Simulation summary

At the HSEsol level, Cs2HgAs2 [No. 60] shows a calculated VBM–CBM gap of 1.43 eV.
At the r2SCAN level, Cu2BeSiS4 [No. 82] shows a calculated VBM–CBM gap of 2.16 eV.
According to HSE06, Ba3NbVO8 [No. 160] has a calculated VBM–CBM gap of 5.53 eV.
According to HSE06, HgPt2I6 [No. 2] has a calculated VBM–CBM gap of 1.63 eV.
According to HSE06, K3Pd(CN)3 [No. 189] has a calculated VBM–CBM gap of 2.88 eV.
According to GW (G₀W₀@r2SCAN), antifluorite Rb2O has a calculated VBM–CBM gap of 3.12 eV.
At the HSE06 level, Si2I2Br3 [No. 2] shows a calculated VBM–CBM gap of 3.18 eV.
At the r2SCANh level, Ba2SiS4 [No. 11] shows a calculated VBM–CBM gap of 4.18 eV.
According to r2SCAN, Tl3Mo3Se4 [No. 176] (without spin polarization) has a calculated VBM–CBM gap of 0.00 eV.
According to HSE06, Cs2Cd3SnAs4 [No. 8] has a calculated VBM–CBM gap of 0.00 eV.
At the r2SCAN level, TaNi2 [Fd-3m] shows a calculated VBM–CBM gap of 0.00 eV.
According to r2SCAN, Zr2Pd3ZnIn2 [No. 160] has a calculated VBM–CBM gap of 0.00 eV.
At the HSE06 level, CaY4ON4 [I4/mmm] shows a calculated VBM–CBM gap of 1.28 eV.
At the HSE06 level, Na2H2F3(HF2) [No. 3] shows a calculated VBM–CBM gap of 8.15 eV.
At the r2SCAN level, zinc-blende MgTe shows a calculated VBM–CBM gap of 3.10 eV. In the lab, it shows a band gap of 3.6 eV.
According to PBE, monoclinic BiVO4 [No. 15] has a calculated VBM–CBM gap of 1.04 eV.
According to r2SCAN, Y2Mg3Rh8Bi3 [No. 221] has a calculated VBM–CBM gap of 0.00 eV.
At the HSEsol level, KMgTlAs2 [No. 119] shows a calculated VBM–CBM gap of 0.15 eV.
At the r2SCAN+rVV10 level, NaAgO [No. 139] shows a calculated VBM–CBM gap of 1.56 eV.
According to HSE06 with spin-orbit coupling, ordered Ga0.25Al0.75As [No. 115] has a calculated VBM–CBM gap of 1.95 eV. Measurements on Ga0.25Al0.75As (alloy, F-43m) find a band gap of 2.0 eV (300 K, indirect, Schottky barrier photoresponse).
According to r2SCAN, Nb5Si3C Nowotny phase has a calculated VBM–CBM gap of 0.00 eV.
According to HSE06, NaBa2IO6 [No. 225] has a calculated VBM–CBM gap of 4.39 eV.
According to HSE06, KBeF3 [No. 57] has a calculated VBM–CBM gap of 9.71 eV.
According to r2SCAN, CoCl2·2H2O [No. 12] has a calculated VBM–CBM gap of 1.67 eV.
At the an optimally tuned hybrid with spin-orbit coupling level, Cs2NaScI6 [No. 225] shows a calculated VBM–CBM gap of 4.73 eV. Experimentally, it has an optical gap of 3.1 eV (powder, diffuse reflectance).
At the r2SCAN+U level, Ac6NiMn5O18 [P-3] shows a calculated VBM–CBM gap of 0.28 eV.
According to HSE06, ordered Mg0.5Cd0.5Se [No. 33] has a calculated VBM–CBM gap of 2.59 eV.
At the PBE level, HoRhGa2 [No. 63] (remark: 4f levels left out) shows a calculated VBM–CBM gap of 0.00 eV.
According to r2SCANh, CuAl2PN4 [No. 121] has a calculated VBM–CBM gap of 2.81 eV.
At the r2SCANh level, La3BN4 [No. 167] shows a calculated VBM–CBM gap of 2.10 eV.
At the r2SCAN level, La2N [No. 166] shows a calculated VBM–CBM gap of 0.00 eV.
According to r2SCAN, Li5Cu3Re8O32 [No. 3] has a calculated VBM–CBM gap of 2.10 eV.